First-principles data

Calculations on Li2B2S5 in Cmcm with Meep, on r²SCAN+rVV10 with the gap of HSE06 yield a WGP extinction ratio at λ = 193 nm of 16.9 dB and a transmittance of the wire-grid polarizer at 193 nm of 41 %.
Calculations on half-Heusler zirconium nickel tin with DFT-r2SCAN yield a κ_ph,a (300 K, r2SCAN BTE) of 17.87 W m⁻¹ K⁻¹, a r2SCAN lattice thermal conductivity κ_L in the b direction at room temperature from the phonon Boltzmann equation of 17.87 W m⁻¹ K⁻¹, a c-axis lattice thermal conductivity at room temperature from the Boltzmann transport equation with r2SCAN of 17.87 W m⁻¹ K⁻¹, a Λ_50 at room temperature (phonon BTE, r2SCAN) of 47.2 nm, an average lattice thermal conductivity κ_L at room temperature without isotope scattering (Boltzmann transport equation, r2SCAN) of 19.93 W m⁻¹ K⁻¹ and a 4-phonon to total scattering rate ratio for heat-carrying modes (phonon BTE, r2SCAN, 300 K) of 4.3 %. When it is measured, the thermal conductivity is 11.4 W/(m K) (295 K, quoted from Shen et al.) and the thermal conductivity is 9 W/(m K) (MgAgAs type, 298 K, approximate value).
Calculations on cubic Fe13Co3 in Pm-3m, cubic with DFT-r2SCAN yield an enthalpy of formation of -0.09 eV/atom.
With DFT-r2SCAN, we obtain for tetragonal CaMg4Sn2 in P4_2/mnm, tetragonal a ρ_calc of 3.51 g cm⁻³, an energy above the convex hull of competing phases of 54 meV atom⁻¹, a cohesive energy per atom of 2.54 eV/atom and a density of states at the Fermi level of 0.36 per eV per atom.